Calculated properties

crystal  space group  case  method  remark  computed band gap [eV]  measured
MgTe  Fm-3m  +3% biaxial strain in the (111) plane  HSE06  -  0.71  unstrained MgTe (F-43m): band gap 3.5 eV (quoted in the Experimental column of Table 1)
Zr6CO5  P4/mmm  -  HSE06  -  0.00  -
silver diphosphide  P21/c  +2% (100) biaxial strain  evGW0@r²SCAN  -  1.26  -
Mg-Ir-Ga compound MgIr2Ga  P4/mmm  +1.5% (100) biaxial strain  PBEsol  -  0.00  -
Ti-Al compound TiAl5  Cm  -  HSE06  -  0.00  -
iron diboride  Pnma  at a pressure of 5 GPa  PBE0  -  1.85  -
ZrTi2SSe5  Cm  -  r²SCAN+rVV10  -  0.00  -
calcium palladium fluoride (CaPdF6)  Fm-3m  +3% (111) biaxial strain  PBEsol+DMFT  -  2.97  -
Be2Zn2Se3S  Cm  -  r2SCAN  -  3.01  -
D022 NbPd3  -  -0.5% (110) biaxial strain  optB86b-vdW  -  0.00  -
strontium palladium phosphide (SrPdP)  I41md  [100] axis strained uniaxially by -1%  HSE06  -  0.00  -
FeSi-type RuGe  -  under uniaxial strain of -3% in the [001] direction, other dimensions fixed  HSE06  doubtful  0.43  unstrained RuGe (B20 cubic, P213): band gap 0.15 eV (ceramic, electrical resistivity)